{"compound": "Au5Al3", "space_group": "Cmmm", "method": "HSE", "minimum optical phonon frequency ω_min at the Γ point (imaginary modes negative) [cm⁻¹]": -38.19}
{"compound": "rhombohedral KNbO3", "space_group": "R3m", "system": "+2% biaxial strain in the (11-20) plane, other dimensions held", "method": "r²SCAN", "minimum optical phonon frequency ω_min at the Γ point (imaginary modes negative) [cm⁻¹]": 164.6, "mean clamped-ion dielectric constant": 4.588, "static refractive index n(0) averaged over directions": 2.142, "measured": "unstrained KNbO3 (Amm2): electronic permittivity 4.5 (single crystal, at 1060 nm, square of refractive index at 1.06 um), refractive index 2.33 (at 633 nm)"}
{"compound": "Cs2Cd2SPo2", "space_group": "C2/m", "system": "+3% uniaxial strain along [001], other dimensions held", "method": "HSE", "minimum optical phonon frequency ω_min at the Γ point (imaginary modes negative) [cm⁻¹]": 30.14}
{"compound": "AsSbOS₂", "space_group": "P4/nmm, #129", "method": "rVV10", "minimum optical phonon frequency ω_min at the Γ point (imaginary modes negative) [cm⁻¹]": -205.2}
{"compound": "AlGa₄P₃As₂", "space_group": "R3m, #160", "system": "+1.5% biaxial strain in the (10-10) plane", "method": "GGA-PBEsol", "minimum optical phonon frequency ω_min at the Γ point (imaginary modes negative) [cm⁻¹]": 46.12}
{"compound": "ordered Ta₀.₅Nb₀.₅W₃", "space_group": "P4/mmm, #123", "method": "HISS", "minimum optical phonon frequency ω_min at the Γ point (imaginary modes negative) [cm⁻¹]": 130.8}
{"compound": "B₂PAs", "space_group": "Pmc2₁, #26", "system": "-1.2% biaxial strain in the (001) plane", "method": "HSE", "minimum optical phonon frequency ω_min at the Γ point (imaginary modes negative) [cm⁻¹]": 146.5}
{"compound": "PbZn3S2Se2", "space_group": "Pm", "method": "GGA-PBEsol", "minimum optical phonon frequency ω_min at the Γ point (imaginary modes negative) [cm⁻¹]": 31.67, "mean clamped-ion dielectric constant": 7.721, "static refractive index n(0) averaged over directions": 2.779}
{"compound": "TaPtSi", "space_group": "P63mc", "method": "PET-OMat-S (machine-learned potential)", "minimum optical phonon frequency ω_min at the Γ point (imaginary modes negative) [cm⁻¹]": 87.66}
{"compound": "1T-HfSe2", "space_group": "P-3m1", "system": "-1.6% uniaxial strain along [1-100]", "method": "vdW-DF3-opt1", "minimum optical phonon frequency ω_min at the Γ point (imaginary modes negative) [cm⁻¹]": 93.26}
{"compound": "SrBa₂SiCl₂", "space_group": "Immm, #71", "method": "optB88-vdW", "minimum optical phonon frequency ω_min at the Γ point (imaginary modes negative) [cm⁻¹]": 62.94}
{"compound": "LaNa₂O₆I", "space_group": "R3̄, #148", "method": "MACE-MPA-0 (machine-learned potential)", "minimum optical phonon frequency ω_min at the Γ point (imaginary modes negative) [cm⁻¹]": 101.5}
{"compound": "BaSe₂S", "space_group": "P4̄2₁m, #113", "system": "-1% uniaxial strain along [100]", "method": "GGA-PBEsol", "minimum optical phonon frequency ω_min at the Γ point (imaginary modes negative) [cm⁻¹]": 63.42}
{"compound": "Heusler Ni₂MgSb", "method": "SevenNet-0 (machine-learned potential)", "minimum optical phonon frequency ω_min at the Γ point (imaginary modes negative) [cm⁻¹]": 100.5}
{"compound": "Al₂ZnAgLa", "space_group": "I4̄m2, #119", "method": "HSE", "minimum optical phonon frequency ω_min at the Γ point (imaginary modes negative) [cm⁻¹]": 70.50}
{"compound": "LaCaAsSe", "space_group": "R3m, #160", "method": "GGA-PBEsol", "minimum optical phonon frequency ω_min at the Γ point (imaginary modes negative) [cm⁻¹]": 108.1}
{"compound": "trigonal Se", "space_group": "P3₁21, #152", "system": "-1% biaxial strain in the (10-10) plane", "method": "rev-vdW-DF2", "minimum optical phonon frequency ω_min at the Γ point (imaginary modes negative) [cm⁻¹]": 124.2, "mean κ_lat (T = 300 K) [W m-1 K-1]": 2.667, "lattice thermal conductivity perpendicular to the c axis at 300 K [W m-1 K-1]": 1.636, "lattice thermal conductivity κ_L along c at 300 K [W m-1 K-1]": 4.731, "directionally averaged lattice thermal conductivity at 300 K without isotope scattering [W m-1 K-1]": 2.717, "measured": "unstrained Se (P3221): thermal conductivity 1.3 W/(m K) (in the basal plane, 300 K, recommended value from a compilation of measurements); unstrained Se (gray (trigonal), P3121): thermal conductivity 4.52 W/(m K) (along c, 298 K); unstrained Se (hexagonal, P3121): thermal conductivity 2.04 W/(m K) (298 K)"}
{"compound": "Bi₂AuK₅", "space_group": "R3̄m, #166", "method": "MACE-MPA-0+D3(BJ) (machine-learned potential)", "minimum optical phonon frequency ω_min at the Γ point (imaginary modes negative) [cm⁻¹]": 28.22}
{"compound": "NiCu₂Mo", "space_group": "P4/mmm, #123", "method": "r²SCAN", "remark": "doubtful: a missing or small moment may come from starting with too little spin, or none", "minimum optical phonon frequency ω_min at the Γ point (imaginary modes negative) [cm⁻¹]": 84.50}
{"compound": "MoZrS₄", "space_group": "Pm, #6", "method": "HSE06+D3(BJ)", "minimum optical phonon frequency ω_min at the Γ point (imaginary modes negative) [cm⁻¹]": 121.6}
{"compound": "ZrVCu", "space_group": "Imma", "method": "PET-OMat-S (machine-learned potential)", "minimum optical phonon frequency ω_min at the Γ point (imaginary modes negative) [cm⁻¹]": 93.75}
{"compound": "Ni₄RhTa", "space_group": "F4̄3m, #216", "system": "-0.75% biaxial strain in the (001) plane", "method": "SevenNet-0 (machine-learned potential)", "minimum optical phonon frequency ω_min at the Γ point (imaginary modes negative) [cm⁻¹]": -30.57}
{"compound": "Ni₃RuLu₂", "space_group": "R3̄m, #166", "system": "-3.6% biaxial strain in the (10-10) plane", "method": "PET-OMat-S (machine-learned potential)", "minimum optical phonon frequency ω_min at the Γ point (imaginary modes negative) [cm⁻¹]": 93.88}
{"compound": "Sn₄PtPd₃", "space_group": "Pm, #6", "method": "PET-MAD-S 1.6 (machine-learned potential)", "minimum optical phonon frequency ω_min at the Γ point (imaginary modes negative) [cm⁻¹]": 68.09}